r²SCAN predicts that Cs14O16P4Te3 (011) (space group P1) has a surface energy of 0.19 J/m².
diffusion Monte Carlo on cohesion (with LDA's fixed nodes, against r2SCAN) gives seifertite (O2Si) (space group Pbcn) a DMC correction to the cohesive energy of 0.03 eV per atom.
HSE06 predicts that fresnoite-type K2O8V3 has a calculated direct band gap of 3.12 eV and a volumetric mass density of 2.79 g/cm^3. In the lab, it shows an optical gap of 0.5 eV (in the basal plane, ab-plane reflectance with Kramers-Kronig analysis).
r2SCAN+U predicts that Cu2FeF6 (space group P21/c) has a largest atomic magnetic moment of 3.50 μ_B and a min(E_non-FM) − EFM of -8 meV per magnetic atom.
r2SCAN+U+rVV10 predicts that Br2Mn2O (space group I4/mmm) has a volumetric mass density of 4.49 g/cm^3.
r²SCAN gives Sb3SrZn (space group C2/m) an E_f of -0.55 eV per atom.
r2SCAN+U predicts that Cu2O5Se (space group C2/m) has a volumetric mass density of 4.69 g/cm^3.
r2SCAN+rVV10 predicts that Bi3LaO6 (space group P2/c) has an E_f of -1.93 eV per atom.
r2SCAN+rVV10 gives AgBiCa (100) (space group Pnma) a surface energy of 0.81 J/m².
r²SCAN predicts that BaFe2As2 (space group I4/mmm) has an E_f of -0.68 eV per atom.
r2SCAN+U predicts that Cu4FeLu4Mn3O20Sc4 (space group P1) has a shear modulus G of 50 GPa and a tensile modulus of 135 GPa.
r²SCAN gives GaIr2Mn4Os (111) (space group P4/mmm) an E_vac − EF of 4.36 eV.
r²SCAN predicts that LiRhSn (0001) (space group P63/mmc) (remark: perhaps lowered by a distortion) has a surface energy of 0.74 J/m².
r²SCAN predicts that BBe13Fe2 (space group R-3m) has a volumetric mass density of 3.14 g/cm^3, an E_coh of 4.13 eV per atom and a Fermi-level density of states of 0.099 per eV per atom.
HSE06 predicts that Bi6IrO12 (space group R-3) has an E_f of -0.92 eV per atom.
r²SCAN predicts that Ge3N4 (130) (space group Imma) has a surface energy of 1.79 J/m².